Simulation summary

Hf5Ga2C3 in R-3m, -0.8% biaxial strain in the (10-10) plane by DFT (PBEsol) => volume 15.0 A^3/atom
Ag4SiGeS6 in P1, +1% uniaxial strain along [100] by DFT (r2SCAN) => volume 21.7 A^3/atom
W3GaC2 in P63/mmc by DFT (r2SCAN) => volume 12.4 A^3/atom
C40 VSi2, (11-20)-plane biaxial strain: -0.5% by MS-B86bl => volume 12.5 A^3/atom; vs experiment: unstrained VSi2 (P6422): volume 12.82 Å³/atom (diffraction)
monoclinic SbSe2 in C2/m, (001)-plane biaxial strain: +1% by HSE06+D3 => volume 28.9 A^3/atom
BaYBS4 in C2/m by PET-MAD-S 1.6+D3(BJ) (machine-learned potential) => volume 22.8 A^3/atom
orthorhombic Ba4YAsO8 in Cmmm by DFT (r2SCAN) => volume 16.1 A^3/atom
La2ScAlO6 in C2/m by DFT (r2SCAN) => volume 12.1 A^3/atom